Simulation summary

Mg5Cd3Se8 in P222 was studied in DFT-PBE, where its calculated smallest direct gap equals 1.791 eV.
Within DFT-PBEsol, CuGa2Al3O8 in Cm (under +3.38% shear between [001] and [010]) (remark: doubtful: the gap is so narrow that the bands may be crossed or inverted) is found to have a calculated smallest direct gap of 0.125 eV.
Cs2HgI4 (caesium tetraiodomercurate) in P2_1 was studied in DFT-PBEsol, where its calculated smallest direct gap equals 1.946 eV.
orthorhombic silicon(IV) sulfide in Ibam was studied in PBEsol0, where its calculated smallest direct gap equals 4.828 eV.
Within DFT (r2SCAN), Sc4GaN5 in I4/mmm (on the lattice of Sc4InN5) is found to have a calculated smallest direct gap of 0.643 eV.
marcasite-type osmium diphosphide was studied in GW (G₀W₀@PBE), where its calculated smallest direct gap equals 1.190 eV.
Within vdW-DF2, a freestanding sheet of Sb4S3Se3 is found to have a calculated smallest direct gap of 0.971 eV.
Within hybrid DFT (HSE06), HgZn2Sn3P6 in P-4m2 (biaxial ε∥ = -1.5%, (001) plane) is found to have a calculated smallest direct gap of 0.832 eV.
Within DFT-PBEsol, HfGePbO6 in P2 is found to have a calculated smallest direct gap of 2.104 eV.
Measurements on Cs2PtI6 (Fm-3m) find a band gap of 1.3 eV (powder, experimental gap). Within DFT-PBEsol, vacancy-ordered double perovskite cesium hexaiodoplatinate(IV) is found to have a calculated smallest direct gap of 0.399 eV.
Within HSE06@PBE, Li8HfO6 in R-3 (biaxial ε∥ = -0.8%, (0001) plane) is found to have a calculated smallest direct gap of 7.551 eV.
Experiment gives LaAlO3 (perovskite, R-3c) a band gap of 5.6 eV. Within HSE06@PBE, LaAlO3 (lanthanum aluminium oxide) in R3m is found to have a calculated smallest direct gap of 5.188 eV.
CsNaF2 in P4/mmm was studied in PBE+D3, where its calculated smallest direct gap equals 4.195 eV.
When SrAl4O7 (C2/c) is measured, the optical gap is 5.11 eV (powder, doped with 15% Dy3+, combustion synthesis, UV absorption). SrAl4O7 in C2/c (-1.2% uniaxial strain along [100]) was studied in HSE06@PBE, where its calculated smallest direct gap equals 5.603 eV.
Al4Te2SeS in P3m1 (uniaxial [1-100] strain of -2%) was studied in GLLB-SC, where its calculated smallest direct gap equals 2.382 eV.
Within PW91, In4GaAl3N8 in Cm (biaxial ε∥ = +1%, (001) plane) is found to have a calculated smallest direct gap of 0.773 eV.
Measurements on LiF (Fm-3m) find a band gap of 14.2 eV (single crystal, direct). Within GW (G₀W₀@PBE), rocksalt lithium fluoride is found to have a calculated smallest direct gap of 13.58 eV.
Mg2LaTe3F in P-6m2 (biaxial ε∥ = +0.8%, (0001) plane) was studied in DFT (r2SCAN), where its calculated smallest direct gap equals 1.825 eV.
Within DFT (r2SCAN), Al4P2AsSb in Pmm2 (uniaxial [001] strain of +1.5%) is found to have a calculated smallest direct gap of 1.024 eV.
Within HSE06@PBE, Ta2NbSbO10 in Pm is found to have a calculated smallest direct gap of 3.359 eV.
When MoO3 (orthorhombic alpha-MoO3, Pnma) is measured, the smallest direct gap is 3.2 eV (nanostructure, diffuse reflectance spectroscopy). molybdic anhydride-II in P2_1/m was studied in mBJ, where its calculated smallest direct gap equals 3.318 eV.
Ba3Sr3Sn2S2 in P-4m2 was studied in revPBE (remark: doubtful: the gap is so narrow that the bands may be crossed or inverted), where its calculated smallest direct gap equals 0.029 eV.
Ba2AlTaO6 (barium aluminum tantalate) in P4/mmm (biaxially strained by +2% in the (100) plane, cell otherwise fixed) was studied in DFT-PBEsol, where its calculated smallest direct gap equals 1.420 eV.
HfSnO4 in R-3m was studied in DFT (r2SCAN), where its calculated smallest direct gap equals 3.074 eV.